First-principles data

| crystal | space group | system | observed | method | V/N [Å^3/atom] |
|---|---|---|---|---|---|
| Y₃TeS₂ | P3̄m1, #164 | - | - | r²SCAN | 23.7 |
| SrAl₂P₂ | P6₃/mmc, #194 | - | - | r²SCAN | 22.8 |
| HfZrTiSe₆ | P312, #149 | at 2 gigapascals | - | HSE06+D3(BJ) | 21.7 |
| full-Heusler TiFe₂Sn | - | - | volume 14.01 Å³/atom (diffraction) | vdW-DF3-opt2 | 13.5 |